Calculated properties

SevenNet-0 (machine-learned potential) predicts that ZrSiO4 (P6_3mc) has a volume per atom of 24.0 Å³/atom. In experiments on ZrSiO4 (I41/amd), the volume is 10.95 Å³/atom (diffraction).
EAM (force field) gives Co6WTi (P4/mmm) a volume per atom of 12.5 Å³/atom.